Calculated properties

Formula, Symmetry, Case, measured, Theory, Remark, Result
ZrPtPd2Si4, "Pm, no. 6", at a pressure of 8 GPa, -, PBEsol, -, "near-Fermi-level density of states (DOS, window half-width ≈ 0.2 eV) 0.302 states/eV per atom"
Si5C3Ge2, "R3m, no. 160", -, -, PBEsol, -, "near-Fermi-level density of states (DOS, window half-width ≈ 0.2 eV) 0.192 states/eV per atom"
Fe2CoNi, P4/mmm, "+1% biaxial strain in the (001) plane, other dimensions held", -, r2SCAN, -, "near-Fermi-level density of states (DOS, window half-width ≈ 0.2 eV) 0.847 states/eV per atom; Fermi velocity averaged over the Fermi surface 3.463 10⁵ m/s; DOS spin polarization near E_F -69.47 %; highest spin moment of any atom 3.284 Bohr magnetons"
NaLiHg2Te2, "P-3m1, no. 164", -, -, PBE, -, "near-Fermi-level density of states (DOS, window half-width ≈ 0.2 eV) 0.426 states/eV per atom"
Ti2CrN3, "P-3m1, no. 164", +4.5% [1-100]/[0001] shear strain, -, r2SCAN, -, "near-Fermi-level density of states (DOS, window half-width ≈ 0.2 eV) 0.373 states/eV per atom; DOS spin polarization near E_F 3.53 %; highest spin moment of any atom 2.673 Bohr magnetons; E_strain 11.38 meV/atom; shear stress σ_s 8.665 GPa"
CrTiCN, "P4/mmm, no. 123", uniaxial strain ∥ [100]: -2%, -, PBEsol, not the ground state, "near-Fermi-level density of states (DOS, window half-width ≈ 0.2 eV) 0.661 states/eV per atom; Fermi velocity averaged over the Fermi surface 3.241 10⁵ m/s; DOS spin polarization near E_F 47.63 %; highest spin moment of any atom 1.573 Bohr magnetons"
Fe2Pt3Ni3, "P4mm, no. 99", "+2% biaxial strain in (001), no Poisson relaxation", -, PBEsol, -, "near-Fermi-level density of states (DOS, window half-width ≈ 0.2 eV) 0.941 states/eV per atom; DOS spin polarization near E_F -54.05 %; highest spin moment of any atom 3.090 Bohr magnetons; E_strain 15.25 meV/atom; mean in-plane stress (negative in compression) 9.488 GPa"
NaMoSO, R3m, +2% biaxial strain in the (0001) plane, -, PW91, -, "near-Fermi-level density of states (DOS, window half-width ≈ 0.2 eV) 0.456 states/eV per atom; Fermi velocity averaged over the Fermi surface 4.265 10⁵ m/s"
PtPd2, "I4/mmm, no. 139", -, -, PBEsol, -, "near-Fermi-level density of states (DOS, window half-width ≈ 0.2 eV) 2.088 states/eV per atom; Fermi velocity averaged over the Fermi surface 2.839 10⁵ m/s"
Ir, -, -, "shear modulus 220.6 GPa, Young's modulus 517 GPa (fcc, 293 K, static), C11 580 GPa (single crystal, 300 K), C12 242 GPa (fcc, 298 K)", r2SCAN, -, "near-Fermi-level density of states (DOS, window half-width ≈ 0.2 eV) 0.893 states/eV per atom; Fermi velocity averaged over the Fermi surface 8.038 10⁵ m/s; G_VRH 235.9 GPa; modulus of elasticity (Hill average) 586.1 GPa; c11 632.1 GPa; c12 253.1 GPa"
Mg2Ni3P, R-3m, "+1.5% uniaxial strain along [0001], other dimensions held", -, PBEsol, -, "near-Fermi-level density of states (DOS, window half-width ≈ 0.2 eV) 0.505 states/eV per atom; E_strain 2.728 meV/atom; uniaxial tensile stress (negative in compression) 4.493 GPa"
MnSn2, "I4/mcm, no. 140", -, "ordered moment 2.33 μB (for Mn, neutron diffraction)", PBEsol, -, "near-Fermi-level density of states (DOS, window half-width ≈ 0.2 eV) 0.535 states/eV per atom; DOS spin polarization near E_F -33.33 %; highest spin moment of any atom 2.216 Bohr magnetons"
TaNbAsP, "Imm2, no. 44", "-3.6% biaxial strain in (010), no Poisson relaxation", -, r2SCAN, -, "near-Fermi-level density of states (DOS, window half-width ≈ 0.2 eV) 0.142 states/eV per atom; E_strain 61.83 meV/atom; mean in-plane stress (negative in compression) -17.69 GPa"
BaCo2As2, "I4/mmm, no. 139", (001) plane strained biaxially by +4.5%, -, LAK, -, "near-Fermi-level density of states (DOS, window half-width ≈ 0.2 eV) 0.557 states/eV per atom; DOS spin polarization near E_F 22.26 %; highest spin moment of any atom 0.808 Bohr magnetons"
PbNbO3, "Pm-3m, no. 221", -, -, rSCAN, -, "near-Fermi-level density of states (DOS, window half-width ≈ 0.2 eV) 0.383 states/eV per atom"
SrPbTiSnSe6, "F-43m, no. 216", -, -, PBE, -, "near-Fermi-level density of states (DOS, window half-width ≈ 0.2 eV) 0.513 states/eV per atom"
AuPd3, Pm-3m, on the lattice of AuAg3, -, r2SCAN, -, "near-Fermi-level density of states (DOS, window half-width ≈ 0.2 eV) 1.273 states/eV per atom"
MnP-type FeAs, -, (100) plane strained biaxially by +0.75%, -, PBE, doubtful, "near-Fermi-level density of states (DOS, window half-width ≈ 0.2 eV) 0.235 states/eV per atom"
Heusler MnPd2Sb, Fm-3m, -0.8% uniaxial strain along [001], "unstrained MnPd2Sb (Fm-3m): ordered moment 4.4 μB (for Mn, magnetic and neutron diffraction study)", r2SCAN+rVV10, -, "near-Fermi-level density of states (DOS, window half-width ≈ 0.2 eV) 0.333 states/eV per atom; Fermi velocity averaged over the Fermi surface 6.602 10⁵ m/s; DOS spin polarization near E_F -6.15 %; highest spin moment of any atom 4.182 Bohr magnetons"
WSi, "P-6m2, no. 187", -, -, PBE, -, "near-Fermi-level density of states (DOS, window half-width ≈ 0.2 eV) 0.328 states/eV per atom; Fermi velocity averaged over the Fermi surface 4.779 10⁵ m/s"
AgCuAu2Sn2, "Immm, no. 71", -, -, PBE+D3(BJ), -, "near-Fermi-level density of states (DOS, window half-width ≈ 0.2 eV) 0.336 states/eV per atom"
CoPd, P4/mmm, -, "Co0.5Pd0.5 (alloy, Fm-3m): ordered moment 1.97 μB (for Co, magnetic diffuse neutron scattering)", PBE, -, "near-Fermi-level density of states (DOS, window half-width ≈ 0.2 eV) 1.304 states/eV per atom; Fermi velocity averaged over the Fermi surface 3.116 10⁵ m/s; DOS spin polarization near E_F -78.23 %; highest spin moment of any atom 2.027 Bohr magnetons"
Ta2NbW3, "Cmmm, no. 65", -, -, PBEsol, -, "near-Fermi-level density of states (DOS, window half-width ≈ 0.2 eV) 0.704 states/eV per atom"
WMo, Cmmm, -, -, PBEsol, -, "near-Fermi-level density of states (DOS, window half-width ≈ 0.2 eV) 0.541 states/eV per atom"